Task: estimate the LAK result for LaCu2Ga3 (space group P6/mmm).
Answer: formation energy -0.47 eV atom⁻¹

Q: What does RPA@r2SCAN give for B$_{2}$PSb (space group C2/m) (remark: doubtful: it includes the strain energy of another functional's geometry)?
A: The formation energy is 0.87 eV atom⁻¹.

Task: estimate the HSE06 hybrid DFT result for HgTe (space group P3$_{2}$21) (shear strain of +1.2% between the [11$\bar{2}$0] and [0001] directions).
Answer: theoretical lowest direct bandgap 1.455 eV, strain energy per atom 0.281 meV/atom and τ 0.163 GPa
In experiments on unstrained HgTe (F-43m), the band gap is 0.0 eV (300 K).

Q: What does r2SCAN meta-GGA give for Li2GeO3 (space group P212121) (remark: doubtful)?
A: The harmonic average of the effective mass of holes over crystal directions is 6.519 m_0.

Task: estimate the PET-OMat-S (machine-learned potential) result for AgPt$_{2}$Zr (space group P4/mmm) (remark: without LO-TO splitting).
Answer: highest phonon wavenumber at q = 0 (without LO–TO splitting) 210 cm⁻¹

Task: estimate the SevenNet-0 (machine-learned potential) result for MoW$_{2}$TaP$_{4}$ (space group C2).
Answer: average volume per atom 14.9 Å3/atom

Task: estimate the MACE-MPA-0 (machine-learned potential) result for SnPb3STe3 (space group Pmm2) (remark: without LO-TO splitting).
Answer: highest phonon wavenumber at q = 0 (without LO–TO splitting) 187 cm⁻¹

Task: estimate the RPA@PBEsol result for CuCo$_{2}$Nb (space group Fm$\bar{3}$m) (remark: doubtful: it includes the strain energy of another functional's geometry).
Answer: formation energy -0.01 eV atom⁻¹

Task: estimate the HSE06 hybrid DFT result for MgMn3STe3 (space group Amm2) (remark: not the ground state).
Answer: average volume per atom 30.2 Å3/atom

Q: What does DFT-LDA give for PtTa (space group Cmcm)?
A: The average volume per atom is 16.0 Å3/atom.

Task: estimate the DFT-LDA result for zinc-blende SiGe ((111) plane strained biaxially by +1.5%, remaining dimensions unchanged).
Answer: strain energy per atom 5.979 meV/atom and average in-plane stress (σ$_{xx}$ + σ$_{yy}$)/2 (tensile > 0) 2.909 GPa

Q: What does HSE06 hybrid DFT give for cubic inverse perovskite Ca$_{3}$GeO (pressure: 8 GPa)?
A: The average volume per atom is 19.0 Å3/atom.
Experiment gives Ca3GeO (Pm-3m) at ambient pressure a volume of 21.14 Å³/atom (diffraction).

Q: What does DFT (PBEsol) give for Al$_{4}$Ga$_{3}$Ca (space group P4/mmm) (with the lattice vectors of SrGa$_{3}$Al$_{4}$)?
A: The DOS within ~0.2 eV of E$_{F}$ is 0.285 states/eV per atom.

Q: What does DFT (PBEsol) give for HgP2 (space group P63/mmc)?
A: The average volume per atom is 20.7 Å3/atom.

Task: estimate the SOGGA result for SnSbAsO$_{6}$ (space group P312).
Answer: average volume per atom 13.3 Å3/atom

Q: What does DFT (PBEsol) give for scheelite-type ZrSiO$_{4}$?
A: The formation energy is -3.21 eV atom⁻¹.
In experiments on ZrSiO4 (zircon, I41/amd), the formation enthalpy is -2033.4 kJ/mol (298 K).

Task: estimate the GAM result for Sn$_{4}$Ge$_{2}$Si$_{3}$C$_{3}$ (space group P1).
Answer: theoretical band gap 0.00 eV

Q: What does DFT (PBEsol) give for Ga$_{2}$Pd$_{3}$B (space group Pmm2)?
A: The formation energy is -0.35 eV atom⁻¹.

Q: What does MS-PBEl give for Co$_{4}$MoTa (space group F$\bar{4}$3m) (remark: doubtful: a missing or small moment may come from starting with too little spin, or none)?
A: The DOS within ~0.2 eV of E$_{F}$ is 1.587 states/eV per atom.

Q: What does DFT (PBEsol) give for CrB$_{2}$ (space group P6$_{3}$/mmc)?
A: The formation energy is -0.46 eV atom⁻¹.
Experiment gives CrB2 (P6/mmm) a formation enthalpy of -130 kJ/mol (298 K).

Task: estimate the r2SCAN meta-GGA result for CrRb$_{2}$Br$_{4}$ (space group I4/mmm) (with the lattice vectors of Rb$_{2}$CrCl$_{4}$) (remark: without LO-TO splitting).
Answer: highest phonon wavenumber at q = 0 (without LO–TO splitting) 278 cm⁻¹

Q: What does MACE-MPA-0 (machine-learned potential) give for Al$_{4}$GaSb$_{5}$ (space group I$\bar{4}$m2)?
A: The formation energy is -0.17 eV atom⁻¹.

Task: estimate the TASK result for Cr$_{2}$S$_{3}$Se (space group P3m1) (pressure: 2 GPa).
Answer: theoretical lowest direct bandgap 0.570 eV

Task: estimate the r2SCAN0 result for RhAlF$_{6}$ (space group R$\bar{3}$).
Answer: average volume per atom 11.0 Å3/atom